Computed values

Experiment gives KRu4O8 (I4/m) a volume of 11.75 Å³/atom (diffraction).
Task: estimate the DFT-PBEsol result for hollandite-type KRu4O8 (compare: elements).
Answer: GGA-PBEsol atomic volume 11.51 Å3/atom, E_f (PBEsol) -1.144 eV atom⁻¹ and highest PBEsol on-site magnetic moment 0.00 μ_B

Q: What does DFT-r2SCAN give for tetragonal Sc2TcSi2 (space group No. 127)?
A: The theoretical density is 4.87 g cm⁻³, the energy above the lowest-energy combination of other phases is 2 meV/atom, the cohesive energy per atom is 5.55 eV atom⁻¹ and the electronic DOS g(EF) is 0.46 per eV per atom.

Task: estimate the PBEsol, with HSE06's band energies result for MgBeSn2P4 (space group I-4).
Answer: acoustic-phonon contribution to the hole resistivity, to the nearest 5% 10 %, τm (holes) 61 fs, hole mobility μh along the tetragonal, trigonal or hexagonal c axis 160 cm2/V·s, full-matrix-element hole mobility along the axis where it is largest 200 cm2/V·s, magnitude of the Seebeck coefficient at a hole concentration of 10¹⁸ cm⁻³ in that model 430 μV/K and HSE06 valence-band density-of-states mass 0.67 m_0

Task: estimate the a photodiode's simulation (drift-diffusion, with HSE06's gap and AMSET on r2SCAN's bands) result for orthorhombic BaYCuS3 (space group No. 63).
Answer: photodiode f_3dB 1.61 GHz, efficiency-bandwidth product 1.61 GHz, saturation current density J_sat 131.8 A/cm² and quantum efficiency at a wavelength of 248 nm 100 %

Q: What does r2SCAN+rVV10 give for AgBiOS (space group P4/nmm)?
A: The shear elastic modulus is 38 GPa and the tensile modulus is 101 GPa.

Q: What does r2SCAN+U give for CuZn2(AsO4)2 (space group P-1)?
A: The maximum local magnetic moment is 0.72 μ_B, the spontaneous magnetization is 0.00 T and the min(E_non-FM) − EFM is -1 meV per magnetic atom.

Task: estimate the r2SCAN+U result for monoclinic BaY2CoO5 (space group No. 14).
Answer: bulk elastic modulus 137 GPa

Task: estimate the DFT-r2SCAN result for trigonal KBa2As (space group No. 164).
Answer: theoretical density 2.73 g cm⁻³, energy above the lowest-energy combination of other phases 26 meV/atom, cohesive energy per atom 2.77 eV atom⁻¹ and electronic DOS g(EF) 0.51 per eV per atom

Q: What does DFT-r2SCAN give for Hf3CuSi3 (space group C2/m)?
A: The shear elastic modulus is 102 GPa and the tensile modulus is 253 GPa.

Task: estimate the DFT-r2SCAN result for Ga7AlO12 (space group P-1).
Answer: total magnetic moment per atom 0.00 μB/atom

Task: estimate the DFT-r2SCAN result for a rhombohedral SnV6O12(01-12) slab (space group No. 148).
Answer: surface energy γ 1.12 J m⁻²

Measurements on ZnTe (F-43m) find a band gap of 2.26 eV (298 K) and a band gap of 2.26 eV (bulk).
Task: estimate the DFT-HSE06 result for ZnTe.
Answer: theoretical minimum direct band gap 2.23 eV and bandgap calculated with spin–orbit coupling (SOC) 1.92 eV

Q: What does DFT-r2SCAN give for tetragonal B2CS (space group No. 122)?
A: The cell volume per atom is 8.8 Å3/atom.

Task: estimate the DFT-r2SCAN result for Ba2In7Ge (space group P-4m2).
Answer: total magnetic moment per atom 0.00 μB/atom

Q: What does DFT-r2SCAN give for an omega-RhCu2Al7(111) slab?
A: The surface energy γ is 1.38 J m⁻².

Q: What does r2SCAN+U give for orthorhombic Cu3SiO4 (space group No. 66)?
A: The formation energy per atom is -1.52 eV atom⁻¹.

Q: What does r2SCAN+U give for cubic Cu6ScO8 (space group No. 225)?
A: The shear elastic modulus is 44 GPa and the tensile modulus is 121 GPa.

Q: What does Boltzmann equation in r2SCAN+rVV10 give for rhombohedral ScIn3S6 (space group No. 146)?
A: The r2SCAN BTE coherent share of κ_lat at 300 K is 8.00 %, the κL anisotropy (max/min) at 300 K from the r²SCAN phonon BTE is 1.19, the lowest principal lattice thermal conductivity at 300 K from the phonon Boltzmann equation with r2SCAN force constants is 2.83 W/m-K, the r2SCAN BTE mode-averaged phonon linewidth normalized by frequency at 300 K is 2.80 % and the Tr(κL)/3 at 300 K from DFT (r2SCAN) and the Boltzmann transport equation is 3.00 W/m-K.

Task: estimate the r2SCAN+U result for tetragonal CaCu2O4 (space group No. 88).
Answer: lattice thermal conductivity along the a axis at 300 K from the Boltzmann transport equation with r2SCAN+U 15.11 W/m-K, lattice thermal conductivity along the b axis at 300 K (BTE, r2SCAN+U) 15.11 W/m-K, lattice thermal conductivity along the c axis at 300 K (BTE, r2SCAN+U) 20.03 W/m-K, largest principal value of the r2SCAN+U BTE lattice thermal conductivity tensor at 300 K 20.03 W/m-K, phonon mean free path at 50% cumulative lattice thermal conductivity at 300 K (BTE, r2SCAN+U) 60.1 nm and directionally averaged isotopically pure lattice thermal conductivity κ_lat at 300 K from the Boltzmann transport equation with r²SCAN+U 16.96 W/m-K

Task: estimate the DFT-r2SCAN result for rhombohedral Cd4ZnSe5 (space group No. 160).
Answer: theoretical density 5.48 g cm⁻³, energy above the lowest-energy combination of other phases 18 meV/atom and cohesive energy per atom 2.60 eV atom⁻¹

Task: estimate the DFT-r2SCAN result for a cubic Ti3WC4(100) slab (space group No. 221).
Answer: surface energy γ 1.61 J m⁻²

Q: What does DFT-r2SCAN give for CaC2-type BaO2?
A: The theoretical bandgap energy is 2.71 eV.

Q: What does r2SCAN+U give for monoclinic BaMnV2O8 (space group No. 12)?
A: The theoretical minimum direct band gap is 2.38 eV and the bandgap calculated with spin–orbit coupling (SOC) is 2.32 eV.

Task: estimate the Boltzmann equation in r2SCAN+rVV10 result for cubic Al4SbAs3 (space group No. 215).
Answer: r2SCAN BTE coherent share of κ_lat at 300 K 0.40 %, κL anisotropy (max/min) at 300 K from the r²SCAN phonon BTE 1.00, lowest principal lattice thermal conductivity at 300 K from the phonon Boltzmann equation with r2SCAN force constants 52.79 W/m-K, r2SCAN BTE mode-averaged phonon linewidth normalized by frequency at 300 K 0.25 % and isotropically averaged lattice contribution to the thermal conductivity at 300 K (vdW-corrected r2SCAN) 52.8 W/m-K